First-principles data

crystal, space group, system, expt., functional, remark, V/N [Å³ per atom]
ordered ZrS₀.₅Se₁.₅, "P3m1, #156", -, -, GFN1-xTB (tight binding), doubtful: it relaxed to a cell whose proportions differ from the given one's by over 8%, 23.7
Nb (niobium metal), "Im3̄m, #229", -0.75% (001) biaxial strain, unstrained Nb (Im-3m): volume = 18.56 Å³/atom (diffraction), PBE, -, 18.0